formula & symmetry & case & theory & result & experiment \\
\hline
Ru$_3$CoGeSi$_3$ & Pm, No. 6 & - & WC & net moment 0.05 μB per atom & - \\
Zn4SSe2Te & P3m1 & +1.6% biaxial strain in the (0001) plane & GGA-PBE & computed band gap 0.33 eV & - \\
HfSn$_2$S$_6$ & P-3m1, No. 164 & - & LDA & mean electron mass 0.49 electron masses & - \\
Eu3Pd13B2 & P6/mmm & - & PBE+U & computed gap between filled and empty bands at the mesh's k-points, which can be wider than the band gap (0 if under 0.1 eV) 0.00 eV & - \\
ordered Mg$_{0.25}$Zn$_{0.75}$O & P3m1, No. 156 & -2.4% isotropic strain within the (0001) plane & rigid-ion Morse (force field) & energy relative to the unstrained cell 7.978 meV/atom; mean in-plane stress, positive in tension -4.752 GPa & - \\
zinc pyroarsenate & C2/m, No. 12 & - & HSE & computed band gap 3.59 eV & - \\
germanium monophosphide & - & atomically thin sheet, in-plane ε$_{xx}$ = ε$_{yy}$ = +1.2% & HSE06@PBE & ionization potential 6.02 eV & - \\
boron nitride & Fmm2, No. 42 & external pressure of 1 GPa & rev-vdW-DF2 & computed smallest direct gap 4.497 eV & BN (hexagonal (h-BN), P63/mmc): smallest direct gap 6.4 eV (film, 300 K, photocurrent spectroscopy) \\
Cu2ZnSnSe4 & I-42m & -1.6% biaxial strain in the (001) plane & PET-MAD-S 1.6 (machine-learned potential) & volume 22.9 Å³ per atom & unstrained Cu2ZnSnSe4 (I-42m): volume 22.93 Å³/atom (diffraction) \\
ordered W$_{0.5}$Mo$_{0.5}$S$_{0.5}$Te$_{1.5}$ & P3m1, No. 156 & - & rev-vdW-DF2 & lattice constant a 3.436 Å; lattice constant c 13.67 Å; density 8.255 g/cm³; mean distance to the nearest neighbour 2.633 Å; shortest distance from S to its first shell of neighbours 2.461 Å; longest distance from S to its first shell of neighbours 2.461 Å & - \\
ordered Hf$_{0.5}$Ti$_{0.5}$O$_2$ & I4$_1$/a, No. 88 & - & GGA-PBEsol & volume 10.5 Å³ per atom & - \\
B2 NiBe & - & +0.8% isotropic strain within the (001) plane & LAK & computed band gap 0.00 eV & - \\
AlAu & Pm-3m, No. 221 & - & GGA-PBE & energy of formation -0.26 eV per atom & AlAu (phase not stated): formation enthalpy -77.4 kJ/mol (assumed ordered) \\
AlIn$_6$P$_4$As$_3$ & R3m, No. 160 & - & LDA & computed band gap 0.23 eV & - \\
Hf4ZrS10 & - & sheet & GGA-PBE & ionization potential 6.38 eV & - \\
CaCdZn & Ima2 & -1.5% biaxial strain in the (001) plane & GGA-PBE & longest distance from Cd to its first shell of neighbours 3.507 Å; strain normal to the (001) plane 1.085 % & - \\
stannous sulfide & - & atomically thin sheet & BLYP & electron affinity 2.81 eV & - \\
B$_4$N$_3$P & P-6m2, No. 187 & - & r2SCAN+rVV10 & mean electron mass 0.07 electron masses & - \\
sodium indate & R-3m, No. 166 & external pressure of 20 GPa & GGA-PBEsol & volume 10.7 Å³ per atom & - \\
PtCrS$_4$ & P2/m, No. 10 & -1.5% [001] uniaxial strain & rev-vdW-DF2 & longest distance from S to its first shell of neighbours 2.407 Å; mean transverse strain 0.504 % & - \\
MnCoPd6 & P4/mmm & - & MACE-MPA-0 (machine-learned potential) & elastic constant C44 87.87 GPa; Poisson's ratio (Hill average) 0.318; longitudinal speed of sound in a polycrystal 4.711 km/s; transverse speed of sound in a polycrystal 2.432 km/s; elastic Debye temperature 328.4 K & - \\
PdCo$_2$Fe$_3$ & Cmmm, No. 65 & - & GGA-PBE & net moment 2.09 μB per atom & - \\
ordered W$_{0.75}$Mo$_{0.25}$Ge$_{0.5}$Si$_{1.5}$ & C2/m, No. 12 & -3% isotropic strain within the (100) plane & r²SCAN & volume 13.2 Å³ per atom & - \\
wurtzite indium monobismuthide & - & - & MACE-MPA-0 (machine-learned potential) & energy relative to the Immm structure 1.58 meV/atom & - \\